Calculated properties

HISS+SOC gives Pb2CdSeTe2 (space group P3m1) (remark: doubtful: this method may have relaxed the cell to another structure than the given one) a theoretical width of the largest electronic gap close to E_F of 0.637 eV and a theoretical E_gap (HOMO-LUMO) of 0.637 eV.

HSE06 gives a neutral missing gallium atom (V_{Ga}) (site 3 of 5) in InGa₅P₄As₂ (space group Cm, monoclinic) (36-atom cell) (remark: doubtful: the moment doesn't fit the electron count, so bands are partly filled on this k-mesh) a theoretical width of the largest electronic gap close to E_F of 1.106 eV, a theoretical E_gap (HOMO-LUMO) of 0.000 eV, a total spin moment per cell of 1.5 μ_B and a max. atomic spin moment m_s of 0.360 μ_B.

HSE06 gives MgPtO₃ (space group R3c, rhombohedral) a theoretical width of the largest electronic gap close to E_F of 2.798 eV and a theoretical E_gap (HOMO-LUMO) of 2.798 eV.

N12 gives Cd₅Zn₂Se₇ (space group Cm, monoclinic) a theoretical width of the largest electronic gap close to E_F of 0.603 eV and a theoretical E_gap (HOMO-LUMO) of 0.603 eV.

In the lab, In0.25Ga0.75N (alloy, wurtzite, P63mc) shows a band gap of 2.71 eV (film, spectroscopic ellipsometry). GW (G0W0@r2SCAN) predicts that InGa₃N₄ (space group Pmm2, orthorhombic) has a theoretical width of the largest electronic gap close to E_F of 1.882 eV and a theoretical E_gap (HOMO-LUMO) of 1.882 eV.

RS-DDH gives copper on the palladium site (Cu_{Pd}) in Fr₂PdF₄ (space group P4/mmm, tetragonal) (1 in 4) a theoretical width of the largest electronic gap close to E_F of 6.882 eV, a theoretical E_gap (HOMO-LUMO) of 6.882 eV, a total spin moment per cell of 1 μ_B and a max. atomic spin moment m_s of 0.819 μ_B.

HSE06 gives Al₆P₂As₃Sb (space group P3m1, trigonal) a theoretical width of the largest electronic gap close to E_F of 1.137 eV and a theoretical E_gap (HOMO-LUMO) of 1.137 eV.

LDA predicts that cadmium on the tantalum site (Cd_{Ta}) in monoclinic lanthanum tantalate (space group P2₁/c, monoclinic) (1 in 4) has a theoretical width of the largest electronic gap close to E_F of 3.172 eV and a theoretical E_gap (HOMO-LUMO) of 0.000 eV.

Experiment gives undoped Li2O (Fm-3m) an optical gap of 6.6 eV (optical absorption). LDA gives tin on the lithium site (Sn_{Li}) in lithia (space group Fm-3m, cubic) (3.12% Sn) a theoretical width of the largest electronic gap close to E_F of 2.134 eV and a theoretical E_gap (HOMO-LUMO) of 0.000 eV.

Experiment gives undoped LuVO4 (I41/amd) a band gap of 3.76 eV (optical absorption). PBEsol gives gold on the vanadium site (Au_{V}) in scheelite lutetium orthovanadate (25% Au) a theoretical width of the largest electronic gap close to E_F of 1.120 eV and a theoretical E_gap (HOMO-LUMO) of 1.120 eV.

DD-RSH-CAM predicts that BaGaAlS₄ (space group P4/nbm, tetragonal) has a theoretical width of the largest electronic gap close to E_F of 4.718 eV and a theoretical E_gap (HOMO-LUMO) of 4.718 eV.

Experiment gives AgAlO2 (R-3m) a band gap of 3.2 eV (3-layer polytype, powder, diffuse reflectance). DSH predicts that delafossite silver aluminum oxide (space group R-3m, rhombohedral) has a theoretical width of the largest electronic gap close to E_F of 3.290 eV and a theoretical E_gap (HOMO-LUMO) of 3.290 eV.

r2SCAN0 gives CaY₂Se₄ (space group P2/m, monoclinic) a theoretical width of the largest electronic gap close to E_F of 2.930 eV and a theoretical E_gap (HOMO-LUMO) of 2.930 eV.

HSE06 predicts that a neutral missing carbon atom (V_{C}) in a sheet of NiCuC₄N₄ (20-atom cell) (remark: doubtful) has a theoretical width of the largest electronic gap close to E_F of 1.966 eV.

r2SCAN+D3(BJ) predicts that Zr₅S₂Se₈ (space group C2/m, monoclinic) has a theoretical width of the largest electronic gap close to E_F of 0.683 eV and a theoretical E_gap (HOMO-LUMO) of 0.683 eV.

HSE06 predicts that Cd₇HgS₈ (space group P3m1, trigonal) has a theoretical width of the largest electronic gap close to E_F of 1.680 eV and a theoretical E_gap (HOMO-LUMO) of 1.680 eV.